| Compound | Symmetry | System | Method | Remark | Result | measured |
|---|---|---|---|---|---|---|
| orthorhombic TiPd3Au2 intermetallic | Cmmm, no. 65 | - | SevenNet-l3i5 (machine-learned potential) | - | bulk modulus K 138 GPa | - |
| orthorhombic hafnium tantalum nickel silicide (HfTaNi4Si4) | Cmmm, no. 65 | at 5 GPa | DFT (r2SCAN) | without LO-TO splitting | highest optical phonon frequency at Γ 567 cm⁻¹ | - |
| monoclinic Ba2C2Te | C2/m, no. 12 | - | hybrid DFT (HSE06) | - | speed of sound (shear waves, polycrystal) 1.519 km/s; elastic Debye temperature θD 161.6 K | - |
| tetragonal Ca3MgCdAl intermetallic | I4/mmm, no. 139 | - | PET-MAD-S 1.6 (machine-learned potential) | - | bulk modulus K 31 GPa | - |
| cubic Ra2ZnTeO6 | Fm-3m, no. 225 | - | HISS | doubtful | harmonic mean of the directional hole effective masses 2.391 m₀ | - |
| trigonal PtPd2 intermetallic | P-3m1, no. 164 | biaxial ε∥ = +1%, (0001) plane | hybrid DFT (HSE06) | - | calculated bandgap energy 0.00 eV | - |
| Tl2SnSTe2 | P3m1 | - | PET-OMAD-S (machine-learned potential) | - | volume per atom 28.6 A^3/atom | - |
| In4BAs5 | R3m | - | PET-OMat-S (machine-learned potential) | - | C44 24.58 GPa; isotropic Poisson ratio (VRH) 0.320; HV (empirical estimate) 3.304 GPa; vL (polycrystal) 3.958 km/s; speed of sound (shear waves, polycrystal) 2.034 km/s; elastic Debye temperature θD 227.4 K | - |
| monoclinic germanium monoselenide | P2_1/m, no. 11 | using the SnSe cell parameters | CAM-B3LYP | - | calculated bandgap energy 3.64 eV | unstrained GeSe (orthorhombic, Pnma): band gap = 1.1 eV (indirect) |
| MgCd2P2 | P-3m1 | - | MACE-MPA-0 (machine-learned potential) | - | volume per atom 21.4 A^3/atom | - |
| Sc8SiC5 | I-4 | - | DFT (LDA) | doubtful: it includes the strain energy of another functional's geometry | ΔH_mix relative to Sc4C3 (I-43d) and Sc4Si3 (I-43d) 130.6 meV per atom | - |
| trigonal silver orthophosphate | P-3m1, no. 164 | - | rVV10 | without LO-TO splitting | highest optical phonon frequency at Γ 920 cm⁻¹ | - |
| monoclinic rubidium lithium zinc sulfide (RbLiZnS2) | C2/c, no. 15 | (100)-plane biaxial strain: +4.5%, cell clamped out of plane | DFT-PBEsol | without LO-TO splitting | highest optical phonon frequency at Γ 319 cm⁻¹ | - |
| rhombohedral Mg2Be3STe4 | R3m, no. 160 | - | DFT (LDA) | - | calculated lowest direct bandgap 1.217 eV | - |
| Ge5SSeTe3 | Cm | +1% biaxial strain in the (001) plane | DFT (r2SCAN) | - | lowest ω_opt(Γ) (< 0 if imaginary) 36.55 cm⁻¹ | - |
| trigonal zirconium manganese oxide (ZrMn2O6) | P-31m, no. 162 | using the TiMn2O6 cell parameters | hybrid DFT (HSE06) | - | net magnetic moment μ 0.67 Bohr magnetons per atom | - |
| tetragonal AgGa3As2Se2 | P-4m2, no. 115 | - | DFT (r2SCAN) | - | lowest ω_opt(Γ) (< 0 if imaginary) 31.32 cm⁻¹; Tr(κL)/3 at 300 K 2.587 W m-1 K-1; basal-plane (⊥ c) lattice thermal conductivity at T = 300 K 3.331 W m-1 K-1; isotopically pure lattice thermal conductivity κ_pure at 300 K, averaged over x, y and z 2.614 W m-1 K-1 | - |
| tetragonal HfTiMnPt intermetallic | P4mm, no. 99 | - | OFR2 | - | volume per atom 15.3 A^3/atom | - |
| tetragonal ordered CuAl0.5Ga0.5S2 | I-4, no. 82 | - | DFT-PBEsol | - | lowest ω_opt(Γ) (< 0 if imaginary) 82.37 cm⁻¹ | - |
| CdHg3Zn4S8 | P3m1 | - | DFT (r2SCAN) | - | volume per atom 22.6 A^3/atom | - |
| tetragonal cadmium silver titanium sulfide (CdAg2TiS4) | I-4, no. 82 | - | DD-RSH-CAM+SOC | - | calculated lowest direct bandgap 3.035 eV | - |
| monoclinic vanadium bismuth oxide (VBiO5) | C2/c, no. 15 | biaxial ε∥ = +1.5%, (001) plane | r2SCAN50+SOC | - | calculated bandgap energy 5.13 eV | - |
| cubic molybdenum | Pm-3n, no. 223 | - | DFT (r2SCAN) | - | electron-phonon coupling strength λ 0.424; mean free path le of conduction electrons at 300 K 6.160 nm | Mo (Im-3m): electron–phonon coupling constant = 0.41 (by McMillan's formula, inverted McMillan formula from Tc and the Debye temperature) |
| monoclinic ordered CuIn0.5Ga0.5SeTe | C2, no. 5 | biaxial ε∥ = +1.5%, (001) plane | DFT-PBEsol | - | calculated bandgap energy 0.00 eV | - |